Computed values

Calculations on hcp Au [P63/mmc] with EAM (force field) (remark: without LO-TO splitting) yield a maximum zone-center phonon frequency (no LO-TO splitting) of 114 1/cm.
Calculations on PtTe4W [P-6m2] (at 4 GPa) with rev-vdW-DF2 yield a cell volume per atom of 23.8 Å³/atom.
Calculations on AuCu3-type In3Sc with GGA-PBEsol yield a ρ of 7.308 g/cc, a nearest-neighbor distance averaged over all atoms of 3.151 Å, an a-axis length of 4.456 Å and a mean distance d_avg of the 12 nearest atoms from the In site of 3.151 Å. When it is measured, a = 4.477 Å (Cu3Au type).
With rev-vdW-DF2, we obtain for ordered PbS0.6Te0.4 [I4/mmm] (biaxial ε∥ = -0.75%, (110) plane) a cell volume per atom of 30.8 Å³/atom.
With TPSS, we obtain for Ge5Si6 [C2/c] (at 6 GPa) a cell volume per atom of 16.8 Å³/atom.
Calculations on LaScF6 [P2/m] with PET-MAD-S 1.6 (machine-learned potential) (remark: without LO-TO splitting) yield a maximum zone-center phonon frequency (no LO-TO splitting) of 509 1/cm.
With HSEsol, we obtain for SnO2 (tin dioxide) [Pbca] a theoretical lowest direct bandgap of 2.897 eV. In the lab, SnO2 (P42/mnm) shows a band gap of 3.3 eV (powder, diffuse-reflectance absorption edge).
Calculations on CdSeTeZn [R3m] with Stillinger-Weber (force field) yield a cell volume per atom of 28.1 Å³/atom.
With GGA-PBE, we obtain for Sr2ZrVO6 [P4/mmm] a C13 of 88.90 GPa, a C33 of 304.0 GPa, a C44 of 86.16 GPa and a largest local magnetic moment (spin contribution) of 0.749 μB.
Calculations on BaSrZr2O6 [Amm2] (+2.4% biaxial strain in the (100) plane) with DFT-LDA yield a theoretical bandgap energy of 3.21 eV.
With MACE-MPA-0 (machine-learned potential), we obtain for ordered Hf0.25Ti0.75Si2 [Imm2] a B0 of 151 GPa.
With PBE+D2, we obtain for Co2NiSi6 [Cmcm] (remark: doubtful: it includes the strain energy of another functional's geometry) a relative energy E_rel (reference: I4/mmm ordering) of -3.363 meV per atom.
Calculations on FeNi2Pd [R3m] with GGA-PBEsol yield a net magnetic moment μ of 1.05 μ_B/atom.
Calculations on CInZr2 MAX phase (biaxial ε∥ = +3%, (0001) plane) with MACE-MPA-0 (machine-learned potential) yield an E_strain of 24.79 meV per atom and a mean in-plane normal stress in the tension-positive convention of 6.738 GPa.
Calculations on MoSe4Ta [P-6m2] (+3% equibiaxial strain in (0001), other strain components zero) with PBE+D3(BJ) yield a theoretical bandgap energy of 0.00 eV.
With HSE06 hybrid DFT, we obtain for As2Ga3P [Imm2] a theoretical lowest direct bandgap of 1.858 eV.
With GGA-PBEsol, we obtain for a 2D sheet of PdPtS2Se2 (uniaxially strained by +0.75% along a shortest lattice vector) (remark: without LO-TO splitting) a maximum zone-center phonon frequency (no LO-TO splitting) of 422 1/cm.
With r2SCAN meta-GGA, we obtain for Hg4S3Se [Pm] a ρ of 7.503 g/cc, a nearest-neighbor distance averaged over all atoms of 2.582 Å, an a-axis length of 6.938 Å, a b-axis lattice constant of 4.238 Å, a cell length c of 7.357 Å and an angle β between the conventional lattice vectors a and c of 90.03 deg.
With MACE-MPA-0 (machine-learned potential), we obtain for HfO6Si2 [C222] a cell volume per atom of 17.1 Å³/atom.
Calculations on AuGaTe2 [P3m1] (biaxial ε∥ = +2%, (0001) plane) with RPBE yield a density of states within about 0.2 eV of the Fermi energy of 0.300 states/eV per atom.
Calculations on Mo2S5Se3W2 [P3m1] (biaxial ε∥ = +3%, (0001) plane) with PBE+D3(BJ) yield a strain along the (0001) plane normal of -1.067 %.
With SevenNet-l3i5 (machine-learned potential), we obtain for CdMnO2 [R-3m] (at 5 GPa) a cell volume per atom of 12.0 Å³/atom.
Calculations on CuRh3 [Pmmm] with AM05 yield a theoretical bandgap energy of 0.00 eV.
Calculations on a 2D sheet of MoS2 (molybdenum disulfide) (+1.6% in-plane uniaxial strain perpendicular to the shortest lattice vector) with DFT-LDA (remark: without LO-TO splitting) yield a maximum zone-center phonon frequency (no LO-TO splitting) of 474 1/cm.